Simulation summary

* ZrO<sub>2</sub>, (100) surface slab, about 10 Å thick, with Se for the outermost O: revPBE IP 5.60 eV
* CdSnP2 (space group P3m1), (11-20) surface, 8.3 Å film: PBEsol IP 5.13 eV
* ScGaN<sub>2</sub>(11-20) surface (space group R-3m, #166), 4.6 Å film: LDA IP 4.10 eV
* Ga<sub>2</sub>AlSb<sub>3</sub>(100) surface (space group Imm2, #44), 8.8 Å film: HSEsol IP 5.10 eV
* zinc-blende CuBr(110) surface, 11.8 Å film: PBEsol (remark: doubtful: the cells may differ in a second way, such as a distortion that only some of them made, so their differences needn't come from the stated change) IP 5.28 eV
* AlTaO4 (space group C2/m), (100) surface, 11.6 Å film: HSE06@PBE IP 8.92 eV
* alpha-CdO₄S, (100) surface plane, 16.4 Å film: r²SCAN+D4 IP 7.98 eV
* PbSe (space group Cmcm, #63), atomically thin sheet, 2 layers: HSE06@PBE IP 4.72 eV
* ZrS<sub>2</sub>(010) surface (space group P2<sub>1</sub>/c, #14), 12.7 Å film: PBE IP 4.12 eV [experimental value: ZrS2 (P-3m1): ionisation energy 6.9 eV (single crystal, (001) face, photoemission threshold)]
* rock-salt SrS(110) surface, 12.7 Å film: SCAN IP 4.29 eV
* YZnAsO(100) surface (space group P4/nmm, #129), 7.9 Å film: HSE06@PBE IP 4.09 eV
* MoSTe (space group P6<sub>3</sub>mc, #186), atomically thin sheet, 2 layers: LDA (remark: doubtful) IP 3.62 eV
* BiSb<sub>3</sub>S<sub>3</sub>Te<sub>3</sub> (space group Cm, #8), atomically thin sheet, 2 layers: LDA (remark: doubtful) IP 5.93 eV
* Ca<sub>3</sub>SSe<sub>2</sub>(11-20) surface (space group P-6m2, #187), 10.2 Å film: revPBE+D3(BJ) IP 4.51 eV
* stranskiite (CuZn<sub>2</sub>As<sub>2</sub>O<sub>8</sub>), (001) face, 12.6 Å film: r²SCAN+D3(BJ) IP 7.74 eV
* scheelite-type BaWO<sub>4</sub>(001) surface (space group I4<sub>1</sub>/a, #88), 12.9 Å film: rSCAN IP 7.31 eV